Compound & Space group & System & Functional & Remark & Result & lab value \\
\hline
orthorhombic H2 Sc1 V1 & Pmmm, No. 47 & - & DFT-r2SCAN & - & density of states N(E) averaged over approximately E$_{F}$ ± 0.2 eV 0.512 states/eV per atom & - \\
monoclinic Mo3 Te8 W1 & Pm, No. 6 & +1% uniaxial strain along [010] & PBE+D3(BJ) & - & volume 24 Å³ per atom & - \\
rhombohedral Al2 Ga1 In1 O6 & R3, No. 146 & - & DFT-PBEsol & - & hole effective mass (harmonic mean over directions) 1.865 m_e & - \\
NaBa4Sb3O & I4/mcm & - & DFT-PBE & - & hole effective mass (harmonic mean over directions) 0.704 m_e & - \\
orthorhombic Fe1 Mn5 Sn2 & Amm2, No. 38 & - & DFT-PBE & - & unit cell dimension a 4.301 Å; b-axis lattice constant 5.452 Å; lattice parameter c 9.416 Å; calculated density 8.543 g cm⁻³; ⟨d$_{NN}$⟩ 2.519 Å; minimum first-shell coordination distance d$_{min}$ of Fe 2.442 Å & - \\
tetragonal Cd1 Se1 Te3 Zn3 & P4/mmm, No. 123 & - & PET-OMat-S (machine-learned potential) & - & Hill-averaged shear modulus G$_{H}$ 25.83 GPa; modulus of elasticity (Hill average) 66.69 GPa; elastic modulus C$_{11}$ 94.78 GPa; elastic modulus C$_{12}$ 28.35 GPa; elastic modulus C$_{13}$ 32.32 GPa; elastic modulus C$_{33}$ 103.5 GPa & - \\
MnP-type PdGe & Pnma & - & SevenNet-0 (machine-learned potential) & - & volume 17 Å³ per atom & volume 15.75 Å³/atom (diffraction) \\
monoclinic Hg1 S4 Zn3 & Cm, No. 8 & - & MACE-MPA-0 (machine-learned potential) & - & volume 22 Å³ per atom & - \\
orthorhombic Hf1 Si2 Zr1 & Pmmn, No. 59 & on the lattice of ZrTiSi2 & DFT (LDA) & - & density of states N(E) averaged over approximately E$_{F}$ ± 0.2 eV 0.387 states/eV per atom & - \\
Sc2SiGeO7 & Cm & - & MACE-MPA-0+D3(BJ) (machine-learned potential) & - & bulk modulus 148 GPa & - \\
monoclinic In1 N6 Sc5 & P2/m, No. 10 & - & DFT-r2SCAN & - & speed of sound (shear waves, polycrystal) 5.432 km/s; θ$_{D}$ from the mean sound velocity 789.8 K & - \\
CdGeO3 & R-3c & +1% biaxial strain in the (0001) plane & DFT-PBEsol & - & CBM effective mass 0.17 m_e & - \\
rhombohedral Bi1 Cu1 Te2 & R3m, No. 160 & - & AM05 & - & density of states N(E) averaged over approximately E$_{F}$ ± 0.2 eV 0.383 states/eV per atom; average Fermi velocity 4.205 10⁵ m/s & - \\
trigonal Au1 In1 Ni1 Sn1 & P3m1, No. 156 & - & MACE-MPA-0 (machine-learned potential) & - & Hill-averaged shear modulus G$_{H}$ 30.34 GPa; modulus of elasticity (Hill average) 81.15 GPa; elastic modulus C$_{11}$ 113.1 GPa; elastic modulus C$_{12}$ 67.06 GPa; elastic modulus C$_{13}$ 57.85 GPa; elastic modulus C$_{33}$ 162.6 GPa & - \\
tetragonal Ca1 O2 Zn1 & P$\bar{4}$m2, No. 115 & - & PBE+D3(BJ) & - & CBM effective mass 0.33 m_e & - \\
monoclinic Lu1 Mg8 Rb2 Sb8 Y1 & C2/m, No. 12 & +2% biaxial strain in the (001) plane & revPBE & - & hole effective mass (harmonic mean over directions) 0.215 m_e & - \\
S5 Se1 Ta3 & - & nanosheet & DFT-PBEsol & - & density of states N(E) averaged over approximately E$_{F}$ ± 0.2 eV 0.456 states/eV per atom & - \\
tetragonal Ga2 P1 Sb1 & P$\bar{4}$m2, No. 115 & +3% biaxial strain in the (001) plane & DFT-PBEsol & - & volume 25 Å³ per atom & - \\
cadmoselite (CdSe) & - & - & DFT-PBE & - & volume 30 Å³ per atom & volume 28.05 Å³/atom (diffraction) \\
tetragonal I1 La1 S4 Sc2 & P4/mmm, No. 123 & -3% uniaxial strain along [100] & DFT-PBEsol & without LO-TO splitting & top zone-centre optical mode 341 cm⁻¹ & - \\
NiCo3Si8 & Cmmm & - & GFN1-xTB (tight binding) & - & volume 14 Å³ per atom & - \\
monoclinic Ge2 Si1 & C2/m, No. 12 & - & DFT (LDA) & - & lowest zone-center optical phonon frequency (negative if imaginary) 89.95 cm⁻¹ & - \\
hexagonal C2 Hf1 Si1 & P6$_{3}$mc, No. 186 & - & TPSS & - & CBM effective mass 0.32 m_e & - \\
calcite-type GaBO3 & R-3c & - & r2SCAN+rVV10 & - & volume 9 Å³ per atom & volume 8.53 Å³/atom (100 K, diffraction) \\